DFT results

C2H10MgN8O4 (space group P21/c) by r2SCAN+rVV10 => band-gap shift per unit pressure -19.6 meV/GPa, calculated ∂E<sub>g</sub>/∂(ln V) 0.44 eV, calculated volume deformation potential of the minimum direct band gap 0.59 eV, bulk modulus (K) 22.5 GPa
Th2IrI2 (space group C2/m) by r2SCAN+rVV10 => 400–700 nm absorption cross section per volume of a sphere in water in the small-particle limit 7.9 μm²/μm³, 700–1350 nm absorption cross section per volume of a sphere in water in the small-particle limit 9.1 μm²/μm³
K<sub>4</sub>CePa<sub>3</sub>O<sub>12</sub> (space group Im-3m) by r2SCAN => imaginary dielectric function ε<sub>2</sub> (interband only) at 3 eV 0.94, imaginary dielectric function ε<sub>2</sub> (interband only) at 5 eV 3.4
ordered Mg<sub>0.5</sub>Zn<sub>0.5</sub>Au<sub>7</sub> (space group P4/mmm) by r2SCAN => real part of the dielectric function at 633 nm -13, imaginary part of the dielectric function at 633 nm 3.8
NbFe (space group Pm-3m) by r2SCAN => imaginary dielectric function ε<sub>2</sub> (interband only) at 3 eV 23, imaginary dielectric function ε<sub>2</sub> (interband only) at 5 eV 14
NbAuBi (space group I4/mmm) by r2SCAN => formation energy from the elements -0.08 eV per atom
Ni<sub>2</sub>F<sub>5</sub> (space group C2/m) by r2SCAN+U => 400–700 nm absorption cross section per volume of a sphere in water in the small-particle limit 15 μm²/μm³, 700–1350 nm absorption cross section per volume of a sphere in water in the small-particle limit 17 μm²/μm³
MnAuAl2 (space group P4/mmm) by r2SCAN => average partial charge on manganese by Bader partitioning 0.14 e, average partial charge on gold by Bader partitioning -2.47 e, average partial charge on aluminum by Bader partitioning 1.17 e
Mg2Ag7Al2 (space group Imm2) by r2SCAN => plasma frequency 5.66 eV, Fermi velocity v<sub>F</sub> (rms) 9.99 ×10⁵ m/s, bulk resistivity × electron mean free path 16.4 ×10⁻¹⁶ Ω m², ω<sub>p</sub>,min 4.26 eV, max. plasma freq. 6.69 eV, figure of merit ρλ along the optimal transport axis 12.0 ×10⁻¹⁶ Ω m²
praseodymium scandium oxide (space group Pnma) by r2SCAN shifted to the HSE06 gap => refractive index n<sub>a</sub> at 589 nm 2.08, b-axis refractive index at 589 nm 2.05, refractive index for 589 nm light polarised parallel to the c-axis 2.10; vs lab value: PrScO3 (Pnma): refractive index = 2.2 (film, ellipsometry at 400 nm)
HfTiB<sub>3</sub> (space group Cmcm) by r2SCAN => EFG V<sub>zz</sub> (Hf) 8.97 ×10²¹ V/m², EFG asymmetry parameter η at the Hf site 0.54, abs(C<sub>Q</sub>) for Hf 731 MHz, frequency of the uppermost Hf NQR line 152 MHz, EFG V<sub>zz</sub> (Ti) 2.47 ×10²¹ V/m², EFG asymmetry parameter η at the Ti site 0.33
ordered PbZr<sub>0.75</sub>Ti<sub>0.25</sub>O<sub>3</sub> (space group Pm) by r2SCAN => m*<sub>h</sub>,b 0.62 m₀, hole effective mass at 4° from the normal to the ab plane 0.69 m₀, effective mass of holes at 4° to the a-axis 1.5 m₀
Ba<sub>4</sub>In<sub>2</sub>F (space group I4/mmm) by r2SCAN => total magnetic moment per atom 0.00 Bohr magnetons per atom
MoCrNi<sub>14</sub> (space group P4/mmm) by r2SCAN => average partial charge on molybdenum by Bader partitioning 0.75 e, average partial charge on chromium by Bader partitioning 0.89 e, average partial charge on nickel by Bader partitioning -0.12 e
Rb2CuV2O4(PO4)2 (space group P21/c) by r2SCAN+U => ⟨μ<sub>spin</sub>(Cu)⟩ including induced moments 1 Bohr magnetons
Ca<sub>2</sub>Ag<sub>5</sub>Zn<sub>2</sub>Al (space group P4/mbm) by r2SCAN => formation energy from the elements -0.16 eV per atom